DFT results

- sudovikovite (platinum diselenide), (0001)-plane biaxial strain: +0.75%: r2SCAN+D3(BJ) a 3.761 Å, lattice parameter c 5.106 Å, density ρ 9.373 g/cm3, avg. NN distance rNN 2.520 Å, minimum first-shell distance around Se 2.520 Å, maximum first-shell bond length around selenium 2.520 Å; vs experiment: unstrained PtSe2 (1T, P-3m1): a = 3.728, c = 5.081 Å; unstrained PtSe2 (P-3m1): density = 9.53 g/cm³